Computed values

β-GaS [P63/mmc, hexagonal] (under uniaxial strain of +0.75% in the [0001] direction) was studied in HSE06+D3(BJ), where its theoretical direct band gap equals 2.819 eV. In experiments on unstrained GaS (P63/mmc), the smallest direct gap is 2.83 eV (single crystal, 298 K, E0 reflection peak at zone centre, possibly excitonic, same for both polarizations).
Pb3SnRh2 [Pn-3m, cubic] was studied in GGA-PBEsol, where its V/N equals 23 Å^3/atom.
Bi4As2S3 [P-3m1] was studied in TM, where its hole effective mass mh* harmonically averaged over directions equals 0.245 mₑ.
GaSc2N3 [I4/mmm, tetragonal] (biaxial ε∥ = +2%, (001) plane) was studied in r²SCAN, where its strain energy per atom equals 9.114 meV per atom and its ⟨σ∥⟩ (tension positive) equals 6.569 GPa.
AlTa2C [R3m, rhombohedral] (lattice fixed to that of V2AlC) was studied in DFT-LDA, where its electronic DOS in a window of about ±0.2 eV centered on the Fermi energy equals 0.247 states/eV per atom and its average Fermi velocity equals 6.864 10⁵ m/s.
SnAlZn2Ba [Fmm2, orthorhombic] was studied in HSE, where its theoretical band-gap energy equals 0.0 eV.
SnPbSSe [P2/m, monoclinic] (biaxial ε∥ = -0.8%, (010) plane) was studied in r2SCAN+rVV10+SOC, where its V/N equals 26 Å^3/atom.
Within mBJ, ScRbTe2 [R-3m, rhombohedral] (under uniaxial strain of +0.5% in the [1-100] direction) is found to have a theoretical direct band gap of 1.790 eV.
Cu2RbCs3P2 [Pm, monoclinic] was studied in GGA-PBEsol, where its vt (polycrystal) equals 1.249 km/s and its ΘD (elastic) equals 133.6 K.
Within PET-MAD-S 1.6 (machine-learned potential), MgRb4P2 [R-3m, rhombohedral] is found to have a lowest Γ-point phonon frequency excluding acoustic modes (imaginary reported as negative) of 37.49 1/cm, an average κL at 300 K of 0.612 W/(m·K), a lattice thermal conductivity κ⊥ (normal to c) at 300 K of 0.674 W/(m·K), a κL along the c axis at 300 K of 0.486 W/(m·K) and a mean κ_lat of the monoisotopic crystal at T = 300 K of 0.613 W/(m·K).
YSeO3F [P21/m, monoclinic] was studied in HISS, where its theoretical band-gap energy equals 6.3 eV.
Within r2SCANh, 3R-InAgO2 ([11-20] axis strained by +2%, remaining dimensions unchanged) is found to have a theoretical band-gap energy of 1.4 eV. Experiment gives unstrained InAgO2 (3-layer polytype, R-3m) a band gap of 2.1 eV (powder, diffuse reflectance).
Within GGA-PBEsol, MgCa3Te4 [Pm-3m, cubic] is found to have a longitudinal wave velocity of the polycrystalline aggregate of 4.117 km/s, a vt (polycrystal) of 2.393 km/s and a ΘD (elastic) of 254.3 K.
Within GGA-PBEsol, Cu3Au-type Ni3Mn (under uniaxial strain of +1% in the [110] direction) is found to have a V/N of 11 Å^3/atom. As measured, unstrained Ni3Mn (Pm-3m) has a volume of 11.60 Å³/atom (diffraction).
Within HSE, SnZrHfC [P63mc, hexagonal] is found to have an electronic DOS in a window of about ±0.2 eV centered on the Fermi energy of 0.297 states/eV per atom.
MoNb4 [I4/m, tetragonal] (biaxial ε∥ = -0.5%, (001) plane) was studied in PET-OMAD-S (machine-learned potential) (remark: without LO-TO splitting), where its highest optical phonon frequency at Γ equals 214 1/cm.
Within r²SCAN, V4C3 [C2/m, monoclinic] is found to have a crystal density of 5.741 g/cm3, a mean nearest-neighbour distance of 1.990 Å, a lattice constant a of 10.52 Å, a cell parameter along the b axis of 2.934 Å, a unit-cell parameter c of 5.047 Å and a lattice angle β of the conventional cell of 117.0 deg.
Pb4Mn [Im-3m, cubic] was studied in PBEsol+SOC, where its magnetic moment equals 0.7 μ_B/atom.
Li3Ga [Fm-3m] was studied in r²SCAN, where its lowest Γ-point phonon frequency excluding acoustic modes (imaginary reported as negative) equals 204.0 1/cm.
Al4PAsSb2 [R3m] (+2.4% shear strain between [1-100] and [11-20]) was studied in r²SCAN, where its lowest Γ-point phonon frequency excluding acoustic modes (imaginary reported as negative) equals 46.87 1/cm.
TcRbF6 [Fm-3m, cubic] was studied in r²SCAN, where its V/N equals 26 Å^3/atom.
Within MACE-MPA-0 (machine-learned potential), InTiHf3 [Imm2, orthorhombic] is found to have a heat of formation of -0.1 eV per atom.
ScSrBa2 [P4mm, tetragonal] was studied in HISS, where its theoretical band-gap energy equals 0.0 eV.
Within r2SCAN+rVV10, AlCa2Sr [P4/mmm, tetragonal] is found to have a theoretical band-gap energy of 0.0 eV.
Within HSE, InTiSc [Cmcm, orthorhombic] is found to have a V/N of 21 Å^3/atom.
Within GGA-PBEsol, CaAu4Sb2 [R-3m, rhombohedral] is found to have a heat of formation of -0.3 eV per atom.
Within SCAN+rVV10, Ba3Sr3S2Se4 [C2] (remark: doubtful) is found to have an electron effective mass of 0.41 mₑ.
Within r²SCAN, PbNa2I4 [Cmmm, orthorhombic] (remark: without LO-TO splitting) is found to have a highest optical phonon frequency at Γ of 154 1/cm.
GaAgMg2Se4 [I-42m, tetragonal] ([100]–[001] shear strain: +1.12%) was studied in r²SCAN, where its low-frequency dielectric constant equals 8.
Zn3LaCd2 [P6/mmm, hexagonal] was studied in r²SCAN, where its V/N equals 20 Å^3/atom.
Within DFT-LDA, W3ZrS7Se [P3m1, trigonal] is found to have a heat of formation of -0.9 eV per atom.
Within r2SCAN+SOC, Al9CuAg2 [P-3m1, trigonal] is found to have a theoretical band-gap energy of 0.0 eV.